First-principles data

InGa₃B₂Sb₆ (space group #156) by PET-OMAD-S (machine-learned potential) → bulk modulus 57 GPa
Sb₂Te₃, atomically thin sheet, +0.8% uniaxial strain along the shortest lattice vector by PBEsol → ionization energy 4.95 eV
hexagonal ReB₂, at 8 GPa by LDA → volume 8.6 Å³ per atom [lab value: ReB2 (P63/mmc) at ambient pressure: volume 9.08 Å³/atom (diffraction)]
Ta₃VO₁₀ (space group #6), ε_biax = +1% in the (001) plane by PBE → unit-cell parameter a 3.967 Å, cell length b 3.855 Å, unit-cell parameter c 12.72 Å, density 6.434 g/cm³, average nearest-neighbor distance 1.854 Å, shortest bond length from V to its first coordination sphere 1.605 Å
BeZnSe₂ (space group #156), under +4.5% shear between [0001] and [11-20] by HSE06@PBE → theoretical E_g^dir 3.096 eV
Mg10TlIn (space group C2) by PET-MAD-S 1.6 (machine-learned potential) → bulk modulus 40 GPa
Ag (space group Fm-3m) by PET-MAD-S 1.6 (machine-learned potential) → volume 17.5 Å³ per atom [lab value: volume 16.87 Å³/atom (diffraction)]
Sr₂NBr (space group #166) by PET-MAD-S 1.6 (machine-learned potential) → volume 24.6 Å³ per atom [lab value: volume 24.37 Å³/atom (diffraction)]
CsMn₂P₂ (space group #139), -2.25% biaxial (110) strain at constant perpendicular cell length by PBE → DOS near E_F (about ±0.2 eV) 0.640 states/eV per atom, electron spin polarization in an energy window around E_F -65.39 %, largest local magnetic moment (spin contribution) 1.865 Bohr magnetons, ΔE vs. the undeformed cell 9.255 meV per atom, mean in-plane stress (negative in compression) -3.130 GPa [lab value: CsMn2P2 (I4/mmm): ordered moment 2.94 μB (for Mn, at 3.5 K, by neutron diffraction, on a powder)]
WTi₃Si₄ (space group #25) by PBEsol → distance from Si to its farthest first-shell neighbor 2.972 Å
LiCl (space group P63mc) by PBEsol → lowest q = 0 optical phonon frequency ν_opt (minus sign if imaginary) 69.61 cm^-1
TaIrCoNi (space group #47) by PBE → volume 13.2 Å³ per atom
CoCrSbO₆ (space group #102) by PBE+U → largest local magnetic moment (spin contribution) 3.100 Bohr magnetons
Hf₂NbN₃ (space group #164) by PET-MAD-S 1.6 (machine-learned potential) → ΔE_f -1.68 eV/atom
SiGe7 (space group Pmm2), +1% biaxial strain in the (001) plane by PBE → volume 23.8 Å³ per atom
phenacite-type Ge₃N₄, +2.4% biaxial (0001) strain at constant perpendicular cell length by PBEsol (remark: doubtful) → ΔE vs. the undeformed cell 18.51 meV per atom
Ba₂AlTaO₆ (space group #123) by MS2 (remark: doubtful) → average electron effective mass 0.42 mₑ
TiAl₂ (space group #65), +2% axial strain along [010] at fixed cross-section by PBE → DOS near E_F (about ±0.2 eV) 0.459 states/eV per atom, ΔE vs. the undeformed cell 3.976 meV per atom, uniaxial stress σ (positive in tension) 3.933 GPa
MgMnSe₂ (space group #115) by SevenNet-0+D3(BJ) (machine-learned potential) → shear modulus (VRH average) 11.08 GPa, E_Hill 30.76 GPa, highest Γ-point phonon frequency of the simulation cell 254.8 cm^-1, Hill-averaged Poisson ratio 0.388, polycrystalline P-wave velocity 3.954 km/s, transverse sound velocity v_t of the polycrystalline aggregate 1.690 km/s
4H-ZnS, initially P63mc by PBEsol → bulk modulus 79 GPa [lab value: ZnS (F-43m): bulk modulus 77.1 GPa]
SnWO₅ (space group #31) by PET-OMat-S (machine-learned potential) (remark: doubtful) → lowest q = 0 optical phonon frequency ν_opt (minus sign if imaginary) -29.67 cm^-1
γ-MoC (space group P-6m2) by PBEsol → DOS near E_F (about ±0.2 eV) 0.210 states/eV per atom, average v_F 5.679 10⁵ m/s
TlBiS2 (space group R-3m) by GLLB-SC → theoretical E_g^dir 1.266 eV [lab value: band gap 0.4 eV]
Hf₃ZrMoWN₆ (space group #146), ε_biax = -1.2% in the (0001) plane by r2SCAN → DOS near E_F (about ±0.4 eV) 0.372 states/eV per atom, ΔE vs. the undeformed cell 5.372 meV per atom, mean in-plane stress (negative in compression) -6.532 GPa